We ran DD-RSH-CAM on thortveitite (Sc2Si2O7) (3 GPa) and found that its calculated smallest direct gap is 8.787 eV.

When MoSTe in Cm (uniaxial strain ε = +3% along [010]) is calculated with DD-r2SCANH, the calculated smallest direct gap is 1.426 eV.

We ran HSE on AgCuAl2S4 in I-4 and found that its calculated smallest direct gap is 3.035 eV.

We ran DSH on Li2TlPO4 in I-42m (uniaxial strain ε = -1.5% along [100]) and found that its calculated smallest direct gap is 5.708 eV.

We ran HSE on TiHf2O6 in P-31m and found that its calculated smallest direct gap is 3.815 eV.

Experimentally, unstrained Mg3V2O8 (Cmce) has an optical gap of 3.85 eV (fundamental absorption boundary, optical absorption). When Mg3V2O8 in Cmce (-0.5% biaxial strain parallel to (001)) is calculated with DD-RSH-CAM, the calculated smallest direct gap is 7.004 eV.

Experimentally, K2ThCu2S4 (C2/m) at ambient pressure has a band gap of 2.17 eV (optical measurement). We ran HSE on K2ThCu2S4 in C2/m (at 4.5 GPa) and found that its calculated smallest direct gap is 1.881 eV.

When WSi2 in P6422 (constrained to the MnSi2 lattice) is calculated with HSE, the calculated smallest direct gap is 1.301 eV.

When cubic perovskite SrSiO3 (+3% axial strain along [110] at fixed cross-section) is calculated with HSE, the calculated smallest direct gap is 4.712 eV.

We ran HISS on K2ZnGeCl6 in R3 and found that its calculated smallest direct gap is 5.368 eV.

We ran r2SCANh on Sr3ZnN2O in P4/mmm (constrained to the Ba3ZnN2O lattice) and found that its calculated smallest direct gap is 1.512 eV.

When In2AlN3 in P3m1 is calculated with M06-HF, the calculated smallest direct gap is 7.542 eV.